First-principles data

When ZrLu₂N₂S₂ (P6̄m2) (on the lattice of Y2ZrN2S2) is calculated with PBE0@PBE, the calculated minimum vertical band gap is 3.080 eV.
We ran optB88-vdW on ordered Sn₀.₇₅Ge₀.₂₅O (Cm) (at 1.5 GPa) and found that its calculated minimum vertical band gap is 1.697 eV.
We ran HSE06@PBE on GeSiN2O (Cm) (+2.4% uniaxial strain along [001]) and found that its calculated minimum vertical band gap is 4.985 eV.
We ran LDA on the lead cadmium selenide PbCdSe₂ (P3m1) and found that its calculated minimum vertical band gap is 1.278 eV.
We ran PBE+D3(BJ) on the cadmium tin oxide CdSnO₂ (P4mm) and found that its calculated minimum vertical band gap is 1.133 eV.
We ran HSE06@PBE on SrH₄O₃ (Pmc2₁) (+1.6% biaxial strain in the (100) plane, other dimensions held) and found that its calculated minimum vertical band gap is 6.205 eV.
When wurtzite boron nitride is calculated with PBE0, the calculated minimum vertical band gap is 10.73 eV. In experiments on BN (hexagonal layered, P63/mmc), the smallest direct gap is 6.36 eV (film, 300 K, photocurrent excitation spectroscopy).
We ran HSE06@PBE on MoSeTe (R3m) (+2% biaxial strain in the (0001) plane, other dimensions held) and found that its calculated minimum vertical band gap is 1.594 eV.
We ran AM05 on ordered CdS₀.₅Te₀.₅ (P3m1) (+1% uniaxial strain along [11-20], other dimensions held) (remark: doubtful: the gap is so narrow that the bands may be crossed or inverted) and found that its calculated minimum vertical band gap is 0.036 eV.
We ran HSE06@PBE on Al2SbAs (P-4m2) and found that its calculated minimum vertical band gap is 1.449 eV.
When the indium gallium aluminum nitride In₂GaAl₃N₆ (Cm) (+4.5% shear strain between [100] and [010]) is calculated with HSE06@PBE, the calculated minimum vertical band gap is 2.778 eV.
When PbSiC₂ (P3m1) (-1.5% biaxial strain in the (10-10) plane, other dimensions held) is calculated with HSE06@PBE, the calculated minimum vertical band gap is 1.580 eV.